When SnTaSe₂ [P-6m2] is calculated with PET-MAD-S 1.6 (machine-learned potential), the atomic volume is 23.8 Å³/atom.
When V₂Ti₂CN₃ [Cmmm] is calculated with GGA-PBEsol, the θD from elastic constants is 933.7 K.
When Ca₄MgO₅ [I4/m] is calculated with HSE06 hybrid DFT (remark: doubtful), the effective mass of electrons is 0.59 mₑ.
When GaIn₂P₃ [Cmc2₁] is calculated with GFN1-xTB (tight binding), the atomic volume is 24.8 Å³/atom.
We ran HSE06 hybrid DFT on TlKH₂I₄ [I422] and found that its theoretical E_gap is 4.01 eV.
We ran GGA-PBEsol on Al₆Cu₂RhPt₃ [I4mm] ((001)-plane biaxial strain: +2%, cell clamped out of plane) and found that its near-Fermi-level density of states (DOS, window half-width ≈ 0.4 eV) is 0.356 states/eV per atom, its strain energy per atom is 11.67 meV/atom and its average in-plane stress (σxx + σyy)/2 (tensile > 0) is 6.603 GPa.
When La4AsPBr4 [C2/m] is calculated with rVV10, the E_form is -1.97 eV atom⁻¹.
When AlPtGe [F-43m] is calculated with GGA-PBEsol (remark: doubtful), the near-Fermi-level density of states (DOS, window half-width ≈ 0.4 eV) is 0.376 states/eV per atom.
When IrNbTaTi [F-43m] is calculated with PBEsol+DMFT, the maximum dynamically screened moment of a d shell in the paramagnetic state is 0.165 μ_B, the largest equal-time local magnetic moment of any d shell is 1.726 μ_B and the quasiparticle mass enhancement factor m*/mb is 1.097.
When Zn₃BeS₂Se₂ [Cmm2] ((001) in-plane biaxial strain of +1%) is calculated with GGA-PBEsol, the atomic volume is 19.5 Å³/atom.
We ran r²SCAN+rVV10 on eta-AuSn4 [Ccce] (+3% uniaxial strain along [100]) and found that its near-Fermi-level density of states (DOS, window half-width ≈ 0.2 eV) is 0.428 states/eV per atom.
We ran r²SCAN-L on AlTiRu [I4mm] and found that its net magnetic moment μ is 0.31 μB/atom.
We ran GGA-PBEsol on BiSbTe₃ [P2₁/m] and found that its softest optical mode frequency at q = 0 (negative if unstable) is 27.10 1/cm, its mean κ_lat (T = 300 K) is 0.963 W/(m K) and its average κL at 300 K (isotopically pure) is 0.966 W/(m K). Measurements on BiSbTe3 (R-3m) find a thermal conductivity of 1 W/(m K) (lattice part, p-type).
We ran r2SCAN meta-GGA on K2CaZn2Te4 [C2/m] and found that its effective mass of electrons is 0.37 mₑ.
When Zn₅PbS₄Te₂ [Cm] is calculated with MGGAC, the theoretical E_gap is 2.02 eV.
We ran rVV10 on AuAsCO [P2₁/m] and found that its theoretical density is 5.786 g/cm3, its average nearest-neighbour interatomic distance is 1.686 Å, its a-axis lattice constant is 4.648 Å, its unit-cell parameter b is 5.907 Å, its lattice parameter c is 6.519 Å and its lattice angle β of the conventional cell is 105.9 deg.
When GeHf2C3 [P3m1] is calculated with MACE-MPA-0 (machine-learned potential), the softest optical mode frequency at q = 0 (negative if unstable) is 24.81 1/cm.
When digallium pentatelluride [I4/m] is calculated with PET-OMAD-S (machine-learned potential), the atomic volume is 30.0 Å³/atom.
When wurtzite indium phosphide [P6₃mc] (+1.5% [1-100] uniaxial strain) is calculated with rMGGAC (remark: doubtful: the run may have ended in a false, metastable or unconverged electronic or spin state), the theoretical E_gap is 1.92 eV. When InP (P63mc) is measured, the band gap is 1.42 eV (nanostructure, 300 K, photoluminescence).
When TaCs₂OCl₅ [I4mm] is calculated with r2SCAN meta-GGA, the mh* (harmonic average over directions) is 2.011 mₑ.
We ran EV93 on ScCsFr₂F₆ [I4/m] (remark: doubtful) and found that its mh* (harmonic average over directions) is 5.082 mₑ.
We ran DFT-LDA on AgSeF₆ [Fm-3m] (keeping the AgTeF₆ lattice) and found that its softest optical mode frequency at q = 0 (negative if unstable) is 73.13 1/cm.
We ran optB88-vdW on OsB [P-6m2] and found that its near-Fermi-level density of states (DOS, window half-width ≈ 0.2 eV) is 0.280 states/eV per atom, its avg. Fermi velocity vF is 7.047 10⁵ m/s, its free-carrier plasma energy averaged over all directions is 6.238 eV, its unscreened plasma energy in the basal plane is 6.839 eV, its Drude plasma energy ħω_p along the c axis is 4.814 eV and its product of resistivity and electron mean free path, averaged over directions is 10.17 10⁻¹⁶ Ω m².
We ran TM on W₁₀MoNb [P-1] and found that its near-Fermi-level density of states (DOS, window half-width ≈ 0.4 eV) is 0.434 states/eV per atom.